DFT results

r2SCAN+D4 gives Ga$_2$TeSe (space group P$\bar{3}$m1) a mean atomic volume of 27.7 Å³ per atom.

DFT-PBEsol gives Sr4AuInN2 (space group Amm2, #38) (uniaxial strain ∥ [100]: +2.4%) a maximum first-shell bond length around indium of 2.927 Å and a mean transverse strain ε$_{trans}$ of -0.644 %.

DFT-PBE gives Cd$_2$SnGeO$_6$ (space group R3) (-0.5% biaxial strain in the (0001) plane) a lattice strain Δd/d$_0$ of the (0001) planes of 0.498 %.

GFN1-xTB (tight binding) predicts that Ge5Si (space group P3m1) (at 1 GPa) has a mean atomic volume of 23.6 Å³ per atom.

DFT-PBE gives Sc$_4$InAl$_2$N$_7$ (space group R3m) (+0.75% uniaxial strain along [1-100]) a calculated minimum vertical band gap of 1.641 eV.

optB88-vdW gives anatase-type iridium oxide a compression modulus of 212 GPa.

DFT-PBEsol gives NbZn$_2$ (space group Fd$\bar{3}$m) a DOS within ~0.2 eV of E$_F$ of 0.356 states/eV per atom.

DFT-PBEsol gives strontium disilicide (space group Pnma) a hole effective mass (harmonic mean over directions) of 0.303 mₑ. As measured, SrSi2 (P4132) has a hole mass of 0.154 m_e (single crystal, Shubnikov-de Haas).